Simulation summary

NaRh<sub>2</sub>OsO<sub>6</sub> (sodium rhodium osmium oxide) (No. 12) | DFT-r2SCAN | volume: 13.3 Å³/atom
Ba<sub>2</sub>NH (barium nitride hydride) (No. 166) | r2SCANh | volume: 24.0 Å³/atom; vs expt.: volume 23.97 Å³/atom (293 K, diffraction)
Cs<sub>2</sub>ThCl<sub>6</sub> (cesium thorium chloride) (No. 225) | DFT-PBE | volume: 38.1 Å³/atom; vs expt.: Cs2ThCl6 (P-3m1): volume 33.68 Å³/atom (diffraction)
Nb4CP3 (P63/mmc) | DFT-r2SCAN | volume: 14.8 Å³/atom